DFT results

* SrCaHf<sub>2</sub>O<sub>6</sub> (Fm-3m, cubic): HSE06 calculated band-gap energy 5.34 eV
* Sr<sub>6</sub>SiN<sub>2</sub>S (P4/mmm, tetragonal): PET-MAD-S 1.6 (machine-learned potential) volume per atom 26.3 A^3/atom
* TaNb<sub>2</sub>VN<sub>4</sub> (R3m, rhombohedral): PBE D(E) averaged from about 0.2 eV below to about 0.2 eV above E<sub>F</sub> 0.609 states/eV per atom
* SiC (P3m1): GFN1-xTB (tight binding) (remark: doubtful: it relaxed to a cell whose proportions differ from the given one's by over 8%) D(E) averaged from about 0.4 eV below to about 0.4 eV above E<sub>F</sub> 0.104 states/eV per atom
* L12 Cu<sub>3</sub>Ag, -2% biaxial strain in the (001) plane: r2SCAN D(E) averaged from about 0.2 eV below to about 0.2 eV above E<sub>F</sub> 0.264 states/eV per atom, ΔE vs. the undeformed cell 6.113 meV per atom, average in-plane normal stress (+ tensile, − compressive) -3.467 GPa
* IrPd2NiSi4 (Pm): PET-OMat-S (machine-learned potential) E<sub>form</sub> -0.56 eV/atom
* TiMo<sub>2</sub> (Fmmm, orthorhombic), -2% uniaxial strain along [010]: EAM (force field) volume per atom 16.0 A^3/atom
* Sc<sub>2</sub>AlN<sub>3</sub> (Immm, orthorhombic): PBE frequency of the lowest Γ-point optical mode (negative values denote imaginary frequencies) 63.70 cm⁻¹, average ε<sub>∞</sub> 9.060
* C11b Hf<sub>2</sub>Cu, -0.8% biaxial strain in the (001) plane: LDA+SOC D(E) averaged from about 0.2 eV below to about 0.2 eV above E<sub>F</sub> 0.514 states/eV per atom, average Fermi velocity 3.943 10⁵ m/s
* LaBiAl<sub>2</sub>O<sub>6</sub> (I-42m, tetragonal), -0.5% uniaxial strain along [001]: r2SCAN volume per atom 10.8 A^3/atom
* Mg<sub>2</sub>SSe (P3m1, trigonal): BLYP m<sub>h</sub>* (harmonic average over directions) 0.676 mₑ
* modderite (CoAs), -3% biaxial strain in the (001) plane: PW91 net magnetization 0.15 Bohr magnetons per atom
* Cr<sub>2</sub>HfCN<sub>2</sub> (I4/mmm, tetragonal): PBE (remark: not the ground state) net magnetization 0.83 Bohr magnetons per atom
* KAlMo2O8 (P-3m1), at 1.5 GPa: PBEsol volume per atom 15.1 A^3/atom
* Au<sub>3</sub>La (Fm-3m, cubic): vdW-DF-cx calculated band-gap energy 0.00 eV
* wurtzite ZnTe (P6<sub>3</sub>mc, hexagonal): HSE06@PBE calculated band-gap energy 2.23 eV; vs experimental value: ZnTe (P63mc): band gap = 2.3 eV (nanostructure, micro-photoluminescence of single nanowires at room temperature)
* HfTiC<sub>2</sub> (P4/mmm, tetragonal): PBE (remark: without LO-TO splitting) highest-frequency Γ mode without LO–TO splitting 644 cm⁻¹
* YGa<sub>2</sub>AlN<sub>4</sub> (P-42m, tetragonal): PET-OMat-S (machine-learned potential) elastic stiffness coefficient c<sub>44</sub> 72.79 GPa
* InGa<sub>3</sub>S<sub>4</sub> (P3m1, trigonal): r2SCAN+D3(BJ) density ρ 4.157 g cm⁻³, mean nearest-neighbor separation 2.378 Å, cell parameter a 3.643 Å, lattice parameter c 31.43 Å, mean S-site bond distance (CN = 3) 2.378 Å
* Nb4TaVC2N4 (Cm), -1% uniaxial strain along [100]: r2SCAN longest Ta bond length in the first coordination shell 2.223 Å, mean lateral strain ε<sub>lat</sub> 0.224 %
* Ta<sub>2</sub>O<sub>5</sub> (Cm, monoclinic), +4.5% uniaxial strain along [001], other dimensions held: PBE effective mass of electrons 2.26 mₑ
* Ta2WSi6 (C222): PBEsol E<sub>form</sub> -0.50 eV/atom
* LaLuAl2O6 (R32): PBEsol m<sub>h</sub>* (harmonic average over directions) 0.902 mₑ
* epsilon-FeSi-type NiSi: PBE (remark: doubtful: it includes the strain energy of another functional's geometry) E<sub>form</sub> -0.38 eV/atom; vs experimental value: NiSi (Pnma): formation enthalpy = -86.3 kJ/mol, or -0.447 eV/atom